compound; space group; theory; calculated electronic band gap [eV]; measured
Bi2ThO5; C2/m, no. 12; HSE; 2.99; -
MoTeSe; P6_3mc, no. 186; HSE06+D3; 0.88; -
TiPd8; I4/mmm; r²SCAN; 0.00; -
BaTeO3; Pna2_1, no. 33; DD-r2SCANH with spin-orbit coupling; 5.12; BaTeO3 (P21/m): optical gap = 3.8 eV (from a Tauc plot for direct transitions, at an unstated temperature, by diffuse reflectance, on a powder)